| compound | symmetry | case | observed | theory | remark | result |
|---|---|---|---|---|---|---|
| tetragonal YOCl | P4/nmm | - | - | r²SCAN, averaged at 300 K | - | avg. m_h* 1.61 m0 |
| copper scandium selenide (CuScSe2) | P3m1 | - | - | PBEsol | - | lowest principal piezoelectric d coefficient (E ∥ polar axis) 0.6 pC/N; highest piezoelectric coupling k² for thickness-shear vibration 0.8 %; largest transverse piezoelectric stress coefficient e31,f of a film clamped in plane 0.25 C m⁻²; maximum piezoelectric energy-harvesting FOM (e31,f)²/(ε_0ε_r) 0.3 GPa |
| Cu1 Ga1 I1 Sb1 | R3m | - | - | r²SCAN with spin-orbit coupling | - | valley splitting at the valence band maximum (r2SCAN) 0.000 meV |
| KBaAlF6 | P3m1 | - | - | r2SCAN | - | calculated minimum direct band gap 8.84 eV |
| rhodium sulfide (Rh2S3) | R-3 | temperature: 300 | - | Boltzmann equation in PET-MAD, on a structure that the potential relaxed and DFT didn't | - | proportion of lattice thermal conductivity due to interband phonon tunnelling at room temperature (Boltzmann transport, machine-learned interatomic potential) 3 %; fraction of the scattering of heat-carrying phonons arising from four-phonon (4ph) processes at room temperature in a Boltzmann transport calculation with a machine learning interatomic potential (MLIP) 5 %; phonon mean free path at 50% cumulative lattice thermal conductivity at room temperature (BTE, machine-learning potential) 32.7 nm |
| potassium rhodium phosphide (K2RhP2) | Cmcm | - | - | r²SCAN+rVV10, from the Fermi surface | - | mean plasma frequency 2.25 eV |
| Sr2ZnH6 | Fm-3m | - | - | r²SCAN+rVV10 | - | crystallographic density D_x 3.93 g cm⁻³; energy above the convex hull of competing phases 63 meV per atom; E_coh 2.63 eV/atom |
| MoTeSe | P-3m1 | - | - | r²SCAN+D4 | - | electron density-of-states effective mass 2.17 m0; minimum interband spacing to the next-higher band over near-edge electron states 0.45 eV; electron effective mass in the lightest direction 0.64 m0; heaviest principal electron mass 0.72 m0; CB to CB+1 separation ΔE at the CBM k-point 0.68 eV; hole DOS mass 1.78 m0 |
| As1 Mg1 Sc1 Se1 | P4/mmm | - | - | HSE06+D3 | - | heat of formation -1.51 eV/atom |
| Ra-Au-Pb compound Ra2AuPb | Fm-3m | - | - | r2SCAN | - | crystallographic density D_x 9.06 g cm⁻³; energy above the convex hull of competing phases 99 meV per atom; E_coh 2.88 eV/atom; total DOS at the Fermi energy 0.52 per eV per atom |
| Ge1 Te1 | P41 | spin-paired calculation | Ge1 Te1 (R3m): density = 6.14 g/cm³, cohesive energy = 589 kJ/mol (heats of formation) | r²SCAN+rVV10 | - | crystallographic density D_x 6.20 g cm⁻³; E_coh 3.32 eV/atom |
| Br2 H12 Sr7 | P-6 | - | - | r2SCAN | without LO-TO splitting | highest phonon wavenumber at q = 0 (without LO–TO splitting) 1067 cm⁻¹ |
| calcium lead fluoride (Ca3PbF8) | Pm-3m | - | - | HSE06 | - | ε_∞ 2.35; minimum optical phonon frequency at q = 0 93 cm⁻¹; highest Γ-point phonon frequency including LO–TO splitting 430 cm⁻¹ |
| As1 Ge1 Na1 | R3m | temperature: 900, doping: 20 | - | a relaxation time of 10 fs in r²SCAN with spin-orbit coupling | - | doping-optimized n-type power factor at 900 K for a 10 fs scattering time 73.6 μW/(cm K²); p-type PF_max (900 K, τ = 10 fs) 45.9 μW/(cm K²) |
| Th-Hg compound ThHg3 | Fm-3m | - | - | r2SCAN | - | energy above the convex hull of competing phases 56 meV per atom; total DOS at the Fermi energy 0.43 per eV per atom |
| magnesium aluminum sulfide (MgAl2S4) | I-4 | - | MgAl2S4 (Pnma): band gap = 4.14 eV (single crystal, 300 K, optical energy gap) | r2SCAN | - | calculated band gap E_g 3.84 eV |
| Lu2AgAuO4 | P2/m | - | - | r²SCAN, averaged at 300 K | - | avg. m_h* 0.90 m0 |
| lithium platinum hydride (Li2PtH2) | Immm | - | - | r2SCAN | - | electron-phonon resistivity at 300 K 5.0 μΩ-cm |
| alpha-PbO2-type ZnF2 | - | - | ZnF2 (P42/mnm): shear modulus = 39.4 GPa | r2SCAN | - | elastic shear modulus 36 GPa; elastic modulus (E) 96 GPa |
| Sr3Al2O6 | I4/mmm | - | Sr3Al2O6 (Pa-3): formation enthalpy = -844.79 kcal/mol, or -3.3303 eV/atom (298 K) | r2SCAN | - | heat of formation -3.17 eV/atom |
| LaCuOI2 | P4/nmm | - | - | r²SCAN+D4 | - | heat of formation -1.93 eV/atom |
| ordered K0.5Na0.5IO3 | P21 | - | - | r2SCAN | - | heat of formation -0.96 eV/atom |
| Ca1 F2 I2 K2 | I4/mmm | - | - | optB86b-vdW | - | atomic volume 27.1 Å^3/atom |
| Li-Pt-Cd compound LiPtCd2 | Fm-3m | - | - | r2SCAN | - | atomic volume 17.1 Å^3/atom |
| Au2Be | I4/mmm | - | - | r2SCAN | - | total magnetic moment per atom 0.00 Bohr magnetons per atom |
| ordered GaSb0.5P0.5 | I-42d | - | - | HSE06 | - | atomic volume 24.2 Å^3/atom |
| SrB6 | Pm-3m | - | - | r²SCAN, for the best-conducting or the mean polarisation | - | interband onset energy (interband ε₂ = 1, best-conducting or average polarisation) 2.23 eV |
| strontium mercury oxide (SrHgO2) | R-3m | - | - | the Bethe-Salpeter equation (on r²SCAN's bands) | - | BSE binding energy of the lowest singlet exciton 1.161 eV; singlet–triplet energy gap ΔE_ST 442.1 meV |
| rhodium iridium carbide (Rh2Ir7C) | R3m | - | - | time-dependent r²SCAN | - | energy loss at the strongest EEL peak by time-dependent density functional theory 33.7 eV |
| calcium scandium iron hydride (CaScFeH6) | F-43m | - | - | r2SCAN | - | atomic volume 8.4 Å^3/atom |
| Ga2(HPO3)3·4H2O | P21 | - | - | r2SCAN | - | heat of formation -1.52 eV/atom |
| rubidium yttrium zinc telluride (RbY3Zn4Te2) | R3m | - | - | r2SCAN | - | crystallographic density D_x 5.34 g cm⁻³; energy above the convex hull of competing phases 42 meV per atom; E_coh 3.25 eV/atom; total DOS at the Fermi energy 0.36 per eV per atom |